Simulation summary

Mg₂CdZnS₄ (C2/m, no. 12) by DFT (r2SCAN) → S–neighbour distance averaged over the 6 closest atoms 2.620 Å
ordered AlSe₀.₅S₀.₅, 2D slab by BLYP+D3 (remark: doubtful: it includes the strain energy of another functional's geometry) → E_f -1.0 eV/atom
PtPdSe₄ (P2/m, no. 10) by DFT-PBE → D(E) averaged from about 0.4 eV below to about 0.4 eV above E_F 0.338 states/eV per atom
WSeS (P-3m1), 4 + 4 superlattice by GFN1-xTB (tight binding) → hole conductivity effective mass (directional harmonic mean) 1.016 mₑ
TiSeTe, sheet, two layers, parallel, Se over Te by PBE+D3(BJ) → D(E) averaged from about 0.2 eV below to about 0.2 eV above E_F 0.436 states/eV per atom, adhesion energy between the two layers 0.357 J m⁻²
BaSrTaSnO₆ (P4/mmm, no. 123), 2 + 2 superlattice by MACE-MPA-0 (machine-learned potential) → modulus of rigidity (Hill average) 67.93 GPa, polycrystalline Young's modulus (Hill) 164.8 GPa, C11 231.9 GPa, C12 51.27 GPa, C13 41.12 GPa, C33 150.4 GPa
GeBrI, 2D slab, two layers, turned 180°, I over I by DFT (LDA) (remark: doubtful) → EA 4.9 eV
Pb₃CdSe₄ (C2/m, no. 12) by GFN1-xTB (tight binding) → V/N 26 Å³/atom
hexagonal Gd₂O₃ (P-3m1, no. 164) by MACE-MPA-0 (machine-learned potential) → V/N 14 Å³/atom; vs observed: Gd2O3 (Ia-3): volume = 15.70 Å³/atom (diffraction)
GaSe, 2D slab, two layers, turned 180°, Se over Se by PBE+D3(BJ) → cell parameter a 3.767 Å, mean distance to the closest neighbouring atom 2.461 Å, vertical height h between the lowest and highest atoms 13.41 Å, centre-to-centre interlayer spacing 8.595 Å
CsSnClBr₂ (P4/mmm, no. 123) by DFT (r2SCAN) → hole conductivity effective mass (directional harmonic mean) 0.071 mₑ
WMoSe₂S₂ (P3m1, no. 156), 4 + 4 superlattice by GFN1-xTB (tight binding) (remark: doubtful: it relaxed to a cell whose proportions differ from the given one's by over 8%) → V/N 18 Å³/atom
BaSrTi2O6 (Pmma), 2 + 2 superlattice by GLLB-SC (remark: doubtful) → hole conductivity effective mass (directional harmonic mean) 1.346 mₑ
Mg2ZnCdHg2Te6 (Pmm2), 1 + 1 superlattice by PET-OMAD-S (machine-learned potential) → V/N 33 Å³/atom
Ca₃Pb (Pm-3m, no. 221) by DFT (r2SCAN) (remark: doubtful) → D(E) averaged from about 0.4 eV below to about 0.4 eV above E_F 0.240 states/eV per atom
VSnSe2S2 (P2/m), 2 + 2 superlattice by PBE+D3(BJ) → Se–neighbour distance averaged over the 3 closest atoms 2.603 Å, S–neighbour distance averaged over the 3 closest atoms 2.496 Å